crystal & symmetry & system & method & result & experiment \\
\hline
C4H7BrINTe2 & Cc, No. 9 & uniaxial strain ∥ [001]: -1% & r²SCAN & mean atomic volume 16.7 Å^3/atom & - \\
2H-LiTaS2 & - & uniaxial strain ∥ [1-100]: -1.5% & GGA-PBEsol & theoretical minimum direct band gap 1.659 eV & - \\
ZrRhPdCo & Pmmm, No. 47 & - & OFR2 & net magnetic moment μ 0.39 Bohr magnetons per atom & - \\
C4O2S4 & P2_1/c, No. 14 & P = 1 GPa & HSE06+D3 & a 3.854 Å; b lattice parameter 10.66 Å; c lattice constant 8.124 Å; mass per unit volume 2.122 g/cm³; mean distance to the closest neighbouring atom 1.441 Å; min. O–1NN distance 1.210 Å & C4O2S4 (P21/c): a = 3.932, b = 10.886, c = 8.3 Å (on the paper's own axes) \\